First-principles data

tetragonal RbK3Bi8 (P-4m2) by r2SCAN+D3(BJ) (remark: doubtful: it includes the strain energy of another functional's geometry) → ΔH_f -0.35 eV/atom
trigonal CdZn3S2Se2 (P3m1) by DFT (PBEsol) → ΔH_f -0.66 eV/atom
InAl2GaO6 (R3) by DFT (PBE) → ΔH_f -2.28 eV/atom
γ-GaSe by r2SCAN+D3(BJ) → ΔH_f -0.68 eV/atom; vs experiment: GaSe (phase not stated): formation enthalpy -38 kcal/mol (298 K)
monoclinic FeTaSe4 (Cm), free-standing 2D crystal, 1 layer by MACE-MPA-0 (machine-learned potential) (remark: doubtful: it includes the strain energy of another functional's geometry) → ΔH_f -0.50 eV/atom
monoclinic GaAl2B5N8 (Pm) by PET-OMAD-S (machine-learned potential) → ΔH_f -0.96 eV/atom
orthorhombic ZrGeSi4O12 (C222) by MACE-MPA-0+D3(BJ) (machine-learned potential) → ΔH_f -2.78 eV/atom
orthorhombic Cr2TaNbO8 (Imm2) by DFT (PBE) (remark: doubtful: it includes the strain energy of another functional's geometry) → ΔH_f -2.48 eV/atom
monoclinic WMo3Te2S6 (Pm) by PW91 (remark: doubtful: it includes the strain energy of another functional's geometry) → ΔH_f -0.71 eV/atom
orthorhombic HfTiO4 (Pmn21) by DFT (PBE) → ΔH_f -3.19 eV/atom; vs experiment: HfTiO4 (orthorhombic alpha-PbO2 type, disordered, Pbcn): formation enthalpy -2034 kJ/mol (powder, 298 K, oxide-melt solution calorimetry with tabulated oxide enthalpies)
wurtzite ZnO (P63mc) by DFT (PBE) → ΔH_f -1.42 eV/atom; vs experiment: formation enthalpy -348.3 kJ/mol (zincite, 298 K)
monoclinic La2YAlO6 (P21) by SevenNet-0 (machine-learned potential) → ΔH_f -3.43 eV/atom